DFT results

## Nb₂Ru (space group P3̄m1), at p = 6 GPa
PET-OMAD-S (machine-learned potential) results
volume: 16 Å³ per atom

## BaIn₂Se₃Te (space group C2)
r2SCAN+SOC results
volume: 34 Å³ per atom

## Al₂B₂NP₃ (space group C2)
HSE results
calculated smallest direct gap: 0.865 eV
hole mass (harmonic mean over directions): 0.324 m_e

## Nb₃S₅Te₃Zr (space group P3m1)
DFT-LDA results
density of states within about 0.4 eV of the Fermi level: 0.603 states/eV per atom

## Ca4Pd4ZnAg (space group C2/m)
HSE results
formation energy: -0.7 eV per atom

## TaNbCo3Ag (space group R3m), on the lattice of TaNbCo3Cu
HSE results
remark: without LO-TO splitting
highest zone-center phonon: 468 cm⁻¹

## LiLu₂O₆Ru (space group P2₁/c)
BLYP results
remark: doubtful: the gap is so narrow that the bands may be crossed or inverted
calculated band gap: 0.1 eV

## MoO₈WY₂ (space group C2)
HSE03 results
magnetic moment: 0.2 μB per atom

## C₂CoN₂S₂ (space group C2/m), at p = 2 GPa
optB88-vdW+U results
magnetic moment: 0.4 μB per atom

## NTi (space group P6̄m2), using the MoN cell parameters
AM05+SOC results
magnetic moment: 0.3 μB per atom

## CNTi₂ (space group P3m1)
HSE results
calculated band gap: 0.0 eV

## InPtSi (space group F4̄3m)
GGA-PBEsol results
remark: without LO-TO splitting
highest zone-center phonon: 191 cm⁻¹

## AgCu₂FrSeTe (space group C2/m), (2+2) SL
r²SCAN results
hole mass (harmonic mean over directions): 0.614 m_e

## GaAl2P2N (space group Imm2)
r²SCAN results
calculated smallest direct gap: 1.195 eV

## S₂Se₂SnV (space group P3̄m1)
HSE06+D3(BJ) results
lowest optical phonon at the zone centre (negative if imaginary): 34.59 cm⁻¹

## MoP (space group Cmcm)
r2SCAN+SOC results
volume: 14 Å³ per atom
expt.: MoP (P-6m2): volume = 14.35 Å³/atom (diffraction)